Calculated properties

With HSE06, we obtain for PbCaSr2Te4 (No. 10) (uniaxial strain ∥ [001]: +1%) a theoretical band-gap energy of 2.77 eV.
With HSE06, we obtain for Rb3SbTe3 (No. 160) (lattice fixed to that of Cs3SbTe3) a theoretical band-gap energy of 2.00 eV.
Calculations on Ba2HgO2Cl2 (C2/m) (on the lattice of Sr2HgO2Cl2) with DSH yield a theoretical band-gap energy of 6.84 eV.
With TM, we obtain for Zn2MnBa2As2O2 (No. 139) (ε_biax = -1% in the (001) plane) a theoretical band-gap energy of 0.00 eV.
With HSE06, we obtain for BiCaS2Cl (No. 12) a theoretical band-gap energy of 2.77 eV.
With B3PW91, we obtain for ordered Hg0.4Zn0.6S0.2Se0.8 (No. 160) (ε_biax = +3.6% in the (11-20) plane) a theoretical band-gap energy of 0.78 eV.
With HSE06, we obtain for LaTi2Si4 (I4/mmm) a theoretical band-gap energy of 0.00 eV.
Calculations on AgBiOSe (P4/nmm) (+1.5% biaxial strain in the (110) plane) with HSE06 yield a theoretical band-gap energy of 1.07 eV. Experiment gives unstrained AgBiOSe (P4/nmm) a band gap of 0.96 eV (powder, optical characterization).
With HSE06, we obtain for AgMo4 (No. 2) a theoretical band-gap energy of 0.00 eV.
Calculations on SrPb5Se6 (C2/m) (at 1.5 GPa) with HSE06 yield a theoretical band-gap energy of 1.31 eV.
Calculations on zinc-blende BP with r2SCAN0 yield a theoretical band-gap energy of 2.77 eV. Experiment gives it a band gap of 2.02 eV (zinc blende, single crystal, 298 K, indirect, photo-emf at Au contact).
With B1WC, we obtain for Cd5ZnS2Te4 (No. 156) a theoretical band-gap energy of 1.03 eV.
With DD-r2SCANH, we obtain for orthorhombic SiS2 a theoretical band-gap energy of 4.82 eV.
With HSE06, we obtain for RuMoNbTi (No. 216) a theoretical band-gap energy of 0.00 eV.
With HSE06, we obtain for ordered Hf0.5Zr0.5O2 (No. 59) (+2.25% shear, axes [010] and [100]) a theoretical band-gap energy of 5.85 eV.
Calculations on ZrCu2P2 (No. 164) (+4.5% strain along the [0001] axis, no transverse cell relaxation) with PBEsol yield a theoretical band-gap energy of 0.00 eV.